HfMoWN3 (space group Imm2), at 7.5 GPa
functional: r2SCAN meta-GGA
lattice parameter a: 2.862 Å
lattice parameter b: 3.880 Å
c lattice constant: 11.76 Å
density ρ: 12.72 g/cm³
average nearest-neighbor distance ⟨d_NN⟩: 1.991 Å
minimum distance from N to its nearest neighbors: 1.940 Å

Mo2ReSnS8 (space group Pmm2), Pmm2 order with 57% unlike pairs
functional: r²SCAN+D3(BJ)
lattice parameter a: 3.270 Å
lattice parameter b: 12.03 Å
c lattice constant: 5.832 Å
density ρ: 5.451 g/cm³
average nearest-neighbor distance ⟨d_NN⟩: 2.418 Å

beta-tetrathiafulvalene (C6H4S4), at 2 GPa
functional: r²SCAN+D3(BJ)
lattice parameter a: 7.414 Å
lattice parameter b: 8.118 Å
c lattice constant: 12.26 Å
density ρ: 1.924 g/cm³
average nearest-neighbor distance ⟨d_NN⟩: 1.304 Å
minimum distance from C to its nearest neighbors: 1.077 Å
experimental value: C6H4S4 (P-1): a = 8.31, b = 12.78, c = 7.958 Å (100 K, X-ray diffraction, on the paper's own axes)

tetragonal Mn2CeBaO6 (space group No. 123)
functional: DFT (PBEsol)
lattice parameter a: 3.857 Å
c lattice constant: 7.728 Å
density ρ: 6.982 g/cm³
average nearest-neighbor distance ⟨d_NN⟩: 2.073 Å

orthorhombic AuSi2 (space group No. 61)
functional: r2SCAN meta-GGA
lattice parameter a: 6.186 Å
lattice parameter b: 6.229 Å
c lattice constant: 10.87 Å
density ρ: 8.025 g/cm³
average nearest-neighbor distance ⟨d_NN⟩: 2.391 Å
minimum distance from Au to its nearest neighbors: 2.475 Å

tetragonal Ga4Ti2Er (space group No. 139)
functional: DFT (PBEsol)
lattice parameter a: 6.678 Å
c lattice constant: 5.366 Å
density ρ: 7.520 g/cm³
average nearest-neighbor distance ⟨d_NN⟩: 2.683 Å
experimental value: a = 6.706, c = 5.47 Å (diffraction), density = 7.32 g/cm³ (YbMo2Al4 type, X-ray density, powder diffraction)

tetragonal NiFe2W (space group No. 123)
functional: DFT (PBEsol)
lattice parameter a: 3.608 Å
c lattice constant: 3.515 Å
density ρ: 12.85 g/cm³
average nearest-neighbor distance ⟨d_NN⟩: 2.519 Å

rock-salt tantalum(IV) carbide (space group No. 225)
functional: r2SCAN meta-GGA
lattice parameter a: 4.462 Å
density ρ: 14.43 g/cm³
average nearest-neighbor distance ⟨d_NN⟩: 2.231 Å
experimental value: a = 4.446 Å (NaCl type (B1)), density = 14.65 g/cm³ (NaCl type, X-ray)

Ti2Co2SiGe (space group Pmc21), Pmc21 order with 25% unlike pairs
functional: r2SCAN meta-GGA
lattice parameter a: 3.730 Å
lattice parameter b: 13.79 Å
c lattice constant: 6.148 Å
density ρ: 6.601 g/cm³
average nearest-neighbor distance ⟨d_NN⟩: 2.405 Å

HgCdSeTe (space group P3m1), +2.4% uniaxial strain along [1-100]
functional: r2SCAN meta-GGA
lattice parameter a: 4.572 Å
c lattice constant: 14.66 Å
density ρ: 6.620 g/cm³
average nearest-neighbor distance ⟨d_NN⟩: 2.740 Å
minimum distance from Cd to its nearest neighbors: 2.712 Å
largest Cd–ligand distance in the first coordination shell: 2.859 Å

rock-salt hafnium(III) nitride, -1.2% uniaxial strain along [111]
functional: r2SCAN meta-GGA
lattice parameter a: 4.518 Å
density ρ: 13.86 g/cm³
average nearest-neighbor distance ⟨d_NN⟩: 2.259 Å
minimum distance from Hf to its nearest neighbors: 2.259 Å
largest Hf–ligand distance in the first coordination shell: 2.259 Å
average transverse strain: 0.362 %
experimental value: unstrained HfN (Fm-3m): density = 13840 kg/m³, or 13.84 g/cm³; unstrained HfN (rock-salt, Fm-3m): a = 4.54 Å

orthorhombic Sc4S3 (space group No. 65), -4.5% biaxial strain in the (001) plane
functional: r2SCAN meta-GGA
lattice parameter a: 6.914 Å
lattice parameter b: 9.755 Å
c lattice constant: 3.771 Å
density ρ: 3.604 g/cm³
average nearest-neighbor distance ⟨d_NN⟩: 2.465 Å
minimum distance from S to its nearest neighbors: 2.439 Å

monoclinic ordered WS1.5Se0.5 (space group No. 8)
functional: r²SCAN+D3(BJ)
lattice parameter a: 12.73 Å
lattice parameter b: 3.203 Å
c lattice constant: 5.543 Å
density ρ: 8.062 g/cm³
average nearest-neighbor distance ⟨d_NN⟩: 2.424 Å
conventional-cell β: 98.22 deg

LiNbO3-type magnesium titanium trioxide (space group No. 161), +1% biaxial strain in the (0001) plane
functional: HSE06 hybrid DFT
lattice parameter a: 5.111 Å
c lattice constant: 13.61 Å
density ρ: 3.889 g/cm³
average nearest-neighbor distance ⟨d_NN⟩: 1.890 Å
minimum distance from O to its nearest neighbors: 1.846 Å
largest O–ligand distance in the first coordination shell: 2.151 Å
experimental value: MgTiO3 (LiNbO3-type, R3c): a = 5.077, c = 13.716 Å (quenched from 21 GPa and 1600 °C, measured at ambient pressure, powder X-ray diffraction); unstrained MgTiO3 (R-3): density = 3.85 g/cm³

monoclinic C22H18N4O6S2 (space group No. 14)
functional: HSE06+D3
lattice parameter a: 14.03 Å
lattice parameter b: 5.102 Å
c lattice constant: 17.05 Å
density ρ: 1.609 g/cm³
average nearest-neighbor distance ⟨d_NN⟩: 1.198 Å
conventional-cell β: 122.6 deg
experimental value: a = 14.149 Å (single crystal, 123 K, single-crystal X-ray diffraction, on the paper's own axes)

rhombohedral TaZr3C2N2 (space group No. 166), +1% biaxial strain in the (0001) plane
functional: r2SCAN meta-GGA
lattice parameter a: 3.275 Å
c lattice constant: 31.57 Å
density ρ: 8.608 g/cm³
average nearest-neighbor distance ⟨d_NN⟩: 2.287 Å
minimum distance from Zr to its nearest neighbors: 2.294 Å
largest Zr–ligand distance in the first coordination shell: 2.346 Å